Simulation summary

As measured, ZrO2 (Pca21) has a volume of 11.28 Å³/atom (diffraction). PET-OMat-S (machine-learned potential) gives polar orthorhombic ZrO2 a cell volume per atom of 11.6 Å³/atom.